Computed values

When a sheet of SnTe (R-3m) (1 layer) is calculated with PBEsol, the IP is 4.55 eV.
When a 2D form of BAs is calculated with HSE06, the IP is 5.15 eV.
When a sheet of MgCdCl4 (C2/m) (2 layers) is calculated with PBE+D3(BJ), the IP is 7.89 eV.
When a 2D form of ZrV2O6H2 (P-3m1, #164) (2 layers) is calculated with HSE03, the IP is 8.69 eV.
When a (001)-oriented marcasite LiO2 surface (5.3 Å film) is calculated with PBE, the IP is 4.64 eV.
When a 2D form of α-GeSe (1 layer) is calculated with r2SCAN, the IP is 4.61 eV. Measurements on GeSe (orthorhombic (GeS-type, Pnma)) find an ionisation energy of 5.47 eV (photoemission).
When a (11-20)-oriented Cd2PCl surface (R3m, #160) (6.5 Å film) is calculated with WC, the IP is 5.39 eV.
When a 2D form of Bi2S3 is calculated with PBE, the IP is 5.87 eV.
We ran PBE on a (10-10)-oriented wurtzite LiBr surface (3.6 Å film) and found that its IP is 7.25 eV.
When a (110)-oriented zircon-type ScAsO4 surface (7.2 Å film) is calculated with PBE, the IP is 7.81 eV.
We ran rev-vdW-DF2 on a (010)-oriented Al4P3As surface (Cm, #8) (9.8 Å film) and found that its IP is 5.77 eV.
When a 2D form of ScTeI is calculated with PBE (remark: doubtful), the IP is 5.86 eV.
When a (11-20) film of Ta2AsP (about 10 Å thick, with Bi for the outermost As) is calculated with HSE06 (remark: doubtful: the step to a band edge, which was taken from another method's bands, may not hold here), the IP is 4.18 eV.
When a neutral F-site vacancy (V(F)) (site 4 of 4) in a sheet of BaPbSn2F8 (24-atom cell) is calculated with MS2 (remark: doubtful), the IP is 3.77 eV.
When the (010) surface of M'-YTaO4 (P2/c) (11.1 Å film) is calculated with PBE, the IP is 7.53 eV.
We ran LDA on a (100)-oriented Te8Se surface (C2, #5) (7.4 Å film) and found that its IP is 5.09 eV.
We ran r2SCAN on a (001)-oriented Mg3Zn2O5 surface (Immm, #71) (22.5 Å film) and found that its IP is 4.43 eV.
When a (110)-oriented film of Cd2As2O7 (about 11 Å thick, with Se for the outermost O) is calculated with rev-vdW-DF2, the IP is 6.47 eV.
We ran HSEsol on a 2D form of Zr2N2ClBr (remark: doubtful) and found that its IP is 7.40 eV.
We ran vdW-DF-C09 on a (11-20)-oriented ScAlN2 surface (P3m1, #156) (6.7 Å film) and found that its IP is 4.35 eV.
We ran LDA on a 2D form of γ-GaSe (R3m, #160) (4 layers) (remark: doubtful) and found that its IP is 5.30 eV. As measured, GaSe (phase not stated) has an ionisation energy of 5.4 eV.
When a (11-20)-oriented TiGeCSi surface (P3m1, #156) (7.3 Å film) is calculated with PBE, the IP is 4.44 eV.
We ran LAK on a 2D form of InSb3Se3TeS2 (remark: doubtful) and found that its IP is 5.40 eV.
When the (100) surface of SnSi3 (P2/m) (22.8 Å film, hydrogen-capped) is calculated with HSE06@PBE, the IP is 4.58 eV.
We ran r2SCAN on a (110)-oriented rock-salt MgO surface (8.8 Å film) and found that its IP is 4.85 eV. When MgO (Fm-3m) is measured, the ionisation energy is 6.7 eV (MIES).
When a (110)-oriented ZnO surface (P4_2/mnm, #136) (17.6 Å film) is calculated with r²SCAN+D3(BJ), the IP is 6.06 eV. As measured, ZnO (P63mc) has an ionisation energy of 7.82 eV (photoemission threshold).
We ran r2SCAN on a (11-20)-oriented Zn4S3Se surface (P3m1, #156) (9.6 Å film) and found that its IP is 6.20 eV.
When a (100)-oriented InAl2SbAs2 surface (Imm2, #44) (6.3 Å film) is calculated with PBEsol, the IP is 4.94 eV.
When a 2D form of Sb2AsPO8 is calculated with PBEsol (remark: doubtful), the IP is 6.58 eV.
We ran r2SCAN on a (110)-oriented cubic AlAs surface (6.1 Å film) and found that its IP is 5.61 eV. In experiments on AlAs (F-43m), the ionisation energy is 6 eV.
When the (11-20) surface of Si2CGe (P3m1) (3.4 Å film) is calculated with LDA, the IP is 4.98 eV.
When a 2D form of CrGaS2Br2 (Pmm2, #25) (2 layers) is calculated with rev-vdW-DF2 (remark: doubtful), the IP is 6.01 eV.